At the DFT-LDA level, CNNbTi in I4_1md, #109 shows a volume of 10.2 Å³/atom. According to MACE-MPA-0 (machine-learned potential), LiAg in P4/nmm (2 + 2 superlattice) has a volume of 17.1 Å³/atom. Experiment gives LiAg (Pm-3m) a volume of 15.90 Å³/atom (diffraction). At the DFT (PBEsol) level, 2H-AlCuO2 shows a volume of 9.9 Å³/atom. Experiment gives it a volume of 9.99 Å³/atom (diffraction). At the r2SCAN+rVV10 level, the lithium yttrium sulfide LiYS2 in R-3m, #166 shows a volume of 20.1 Å³/atom. At the DFT-LDA level, rock-salt OSr shows a volume of 16.3 Å³/atom. Measurements on it find a volume of 17.18 Å³/atom (diffraction). At the bond-order (force field) level, cubic AsGa (-2.4% uniaxial strain along [110]) shows a volume of 22.5 Å³/atom. Measurements on unstrained AsGa (F-43m) find a volume of 22.59 Å³/atom (diffraction). At the r2SCAN meta-GGA level, AuSn3 in Pm-3m shows a volume of 24.3 Å³/atom. At the PET-OMat-S (machine-learned potential) level, ZrTe in P-6m2 shows a volume of 24.2 Å³/atom. As measured, it has a volume of 23.68 Å³/atom (diffraction). According to DFT (PBE), argutite (GeO2) has a volume of 9.8 Å³/atom. In the lab, GeO2 (P42/mnm) shows a volume of 9.21 Å³/atom (diffraction). According to DFT (PBEsol), ordered Ta0.5Nb0.5C in P-3m1, #164 has a volume of 11.6 Å³/atom. At the PET-OMAD-S (machine-learned potential) level, ordered Sr0.25Ca0.75F2 in Pm-3m, #221 shows a volume of 13.9 Å³/atom. According to DFT (PBEsol), rhombohedral Sb (at 2 GPa) has a volume of 28.7 Å³/atom. When Sb (R-3m) at ambient pressure is measured, the volume is 30.20 Å³/atom (diffraction). At the DFT (PBEsol) level, intermetallic TaWMo2 in Fm-3m, #225 shows a volume of 15.9 Å³/atom. At the DFT-LDA level, BrKO3 in R3m, #160 shows a volume of 15.2 Å³/atom. Experiment gives it a volume of 16.95 Å³/atom (diffraction). At the DFT-LDA level, As2BGa in P-4m2, #115 (+2.4% biaxial strain in the (001) plane) shows a volume of 18.0 Å³/atom. At the optB86b-vdW level, the molybdenum vanadium carbide MoVC in P3m1, #156 shows a volume of 11.6 Å³/atom. According to EAM (force field), intermetallic TiMo in Cmme, #67 has a volume of 16.5 Å³/atom. At the DFT (PBEsol) level, Rb2PbCl6 in Fm-3m shows a volume of 29.4 Å³/atom. In experiments on Rb2PbCl6 (Fm-3m), the volume is 29.46 Å³/atom (diffraction). At the r2SCAN meta-GGA level, Al2GaNP2 in P3m1, #156 (-2.25% biaxial strain in the (0001) plane) shows a volume of 16.3 Å³/atom. At the r2SCAN meta-GGA level, ScAgSn in F-43m shows a volume of 22.7 Å³/atom. In the lab, ScAgSn (P-62m) shows a volume of 20.94 Å³/atom (293 K, diffraction). At the DFT (PBE) level, HAlO2 in Pmn21 shows a volume of 7.2 Å³/atom. When HAlO2 (Pmn21) is measured, the volume is 7.05 Å³/atom (diffraction). At the EAM (force field) level, hcp Re in P6_3/mmc, #194 (at 2.5 GPa) shows a volume of 14.6 Å³/atom. In experiments on Re (P63/mmc) at ambient pressure, the volume is 14.71 Å³/atom (diffraction). At the DFT (PBEsol) level, SnGe in P-3m1 shows a volume of 28.6 Å³/atom. At the PET-MAD-S 1.6 (machine-learned potential) level, BCLi in P6_3/mmc, #194 (at 3 GPa) shows a volume of 7.3 Å³/atom. At the DFT (PBEsol) level, shandite-type Ni3S2Sn2 in R-3m, #166 shows a volume of 15.8 Å³/atom. In the lab, Ni3S2Sn2 (R-3m) shows a volume of 16.19 Å³/atom (diffraction). At the DFT-LDA level, BAs in Fmm2 shows a volume of 18.2 Å³/atom. When BAs (F-43m) is measured, the volume is 13.63 Å³/atom (diffraction). According to r2SCAN meta-GGA, Si4Ge3C in P-43m has a volume of 18.0 Å³/atom. At the PET-OMAD-S (machine-learned potential) level, ordered Sc0.5Al0.5N in R3m, #160 shows a volume of 12.3 Å³/atom. According to r2SCAN meta-GGA, AuInSb in P4/nmm has a volume of 25.1 Å³/atom. According to PET-OMAD-S (machine-learned potential), the lutetium gold germanide LuAuGe in P6_3mc, #186 has a volume of 19.5 Å³/atom. In experiments on it, the volume is 19.68 Å³/atom (diffraction). According to revPBE, AlBaGeH in P3m1, #156 has a volume of 22.4 Å³/atom. In experiments on it, the volume is 21.32 Å³/atom (300 K, diffraction). At the r2SCAN meta-GGA level, intermetallic SrLa3Bi2 in Immm, #71 shows a volume of 35.3 Å³/atom.